* Cu<sub>2</sub>NiSn (Amm2), +1% equibiaxial strain in (001): SevenNet-0 (machine-learned potential) mean atomic volume 14 Å^3/atom; vs observed: unstrained Cu2NiSn (Fm-3m): volume 13.26 Å³/atom (diffraction)
* 10H-ZnS (P63mc), +4.5% uniaxial strain along [0001], other dimensions held: PET-MAD-S 1.6 (machine-learned potential) strain energy per atom 16.06 meV atom⁻¹, stress along the uniaxial loading direction (positive for tension) 5.746 GPa
* LaScAl<sub>2</sub>O<sub>6</sub> (I-42m): GGA-PBEsol lowest zone-centre optic mode frequency (negative when imaginary) -208.5 cm^-1
* SnGeO4 (P321), at 0.5 GPa: r²SCAN ΔV/V -1.469 %